Calculated properties

r2SCAN+D3(BJ) run on monoclinic AuCl3 (gold(III) chloride) (space group P2_1/c), +1% biaxial strain in the (001) plane finished: average volume per atom = 26 A^3/atom [observed: unstrained AuCl3 (P21/c): volume 26.81 Å³/atom (diffraction)]
MACE-MPA-0 (machine-learned potential) run on trigonal Sr3NiSb2O9 (space group P-3m1) finished: average volume per atom = 13 A^3/atom
rVV10 run on trigonal Pb2Bi2S3Po2 (space group P-3m1) finished: average volume per atom = 31 A^3/atom
MACE-MPA-0 (machine-learned potential) run on ilmenite nickel titanate (space group R-3), +1% uniaxial strain along [0001] finished: average volume per atom = 10 A^3/atom [observed: unstrained NiTiO3 (R-3): volume 10.11 Å³/atom (diffraction)]
HSE run on orthorhombic Ti4MoGeSi2 (space group Imm2) finished: average volume per atom = 15 A^3/atom
PET-OMat-S (machine-learned potential) run on tetragonal Rh4Pd5 (space group I4/mmm) finished: average volume per atom = 15 A^3/atom
MS2 run on cubic PbHfSe3 (space group Pm-3m) finished: average volume per atom = 27 A^3/atom
r²SCAN run on tetragonal CaRuO4 (space group I4_1/amd) finished: average volume per atom = 15 A^3/atom
SOGGA11 run on hexagonal YC (yttrium monocarbide) (space group P6_3/mmc) finished: average volume per atom = 17 A^3/atom
SCAN run on bcc antimony finished: average volume per atom = 26 A^3/atom [observed: Sb (R-3m): volume 29.99 Å³/atom (78 K, diffraction)]
WC run on trigonal BaPb2 (space group P-3m1) finished: average volume per atom = 37 A^3/atom
revTPSS run on tetragonal SiTe3 (space group P4/mmm) finished: average volume per atom = 29 A^3/atom
GGA-PBEsol run on PdAu3Sb6 (space group P3m1) finished: average volume per atom = 24 A^3/atom
GGA-PBEsol run on trigonal RbRaF6 (space group P3) finished: average volume per atom = 17 A^3/atom
rev-vdW-DF2 run on monoclinic SO2 (sulfur dioxide) (space group P2_1), at 1 GPa finished: average volume per atom = 16 A^3/atom [observed: SO2 (Aea2) at ambient pressure: volume 18.45 Å³/atom (143 K, diffraction)]
PET-OMat-S (machine-learned potential) run on Sc3Fe2Ru6Ni (space group R-3m) finished: average volume per atom = 16 A^3/atom